Simulation summary

With r²SCAN, we obtain for rhombohedral RuNa2SbO6 (R-3, rhombohedral) a formation enthalpy of -1.60 eV atom⁻¹.
Calculations on U9B2N9 (C2/m) with r²SCAN yield an average volume per atom of 13.9 Å^3/atom.
With an optimally tuned hybrid with spin-orbit coupling, we obtain for orthorhombic AgCs2IBr2 (Pnma, orthorhombic) a calculated band gap of 5.53 eV. Experiment gives it an optical gap of 3.53 eV (powder, UV-vis spectrum).
With r²SCAN, we obtain for triclinic Al2Os3Ge3 (P-1, triclinic) a calculated band gap of 0.26 eV.
Calculations on PbHgF3 (Cmce) with DD-r²SCANH with spin-orbit coupling yield an excess of the smallest direct bandgap over the fundamental bandgap at the DD-r2SCANH level of 0.65 eV.
With r²SCAN+rVV10, we obtain for SrCaSn2N4 (R-3m) a formation enthalpy of -0.60 eV atom⁻¹.
With r²SCAN, we obtain for hexagonal Sn4NaKAs4 (P-6m2, hexagonal) a formation enthalpy of -0.33 eV atom⁻¹.
Calculations on orthorhombic NiVZr (Cmcm, orthorhombic) with GGA-PBE yield an average volume per atom of 15.4 Å^3/atom.
With r²SCAN+rVV10, we obtain for triclinic MgPuO2(OH)4·2H2O (P1, triclinic) (remark: the magnetic order is undecided) a net spin moment of 0.11 μB per atom.
With r²SCAN, we obtain for PbPdF4 (P42/mmc) a density of 6.03 g/cm³, a ΔE vs. competing phases of 80 meV/atom and a cohesive energy of the solid of 3.65 eV atom⁻¹. As measured, PbPdF4 (KBrF4 type, I4/mcm) has a density of 6.92 g/cm³ (X-ray).
Calculations on orthorhombic U2BC (Cmcm, orthorhombic) with GGA-PBE yield a formation enthalpy of -0.22 eV atom⁻¹.
With r²SCAN+U+rVV10, we obtain for cubic cobalt orthogermanate (Co2GeO4) (Fd-3m, cubic) (remark: the magnetic order is undecided) a maximum local moment m_max of 2.61 μ_B, a saturation magnetisation μ_0M_s of 0.00 T and a magnetic energy difference ΔE = E_other − E_FM (lowest-energy other order) of 0.0 meV per magnetic atom. Experiment gives it an ordered moment of 3.2 μB (spinel, for Co, neutron diffraction).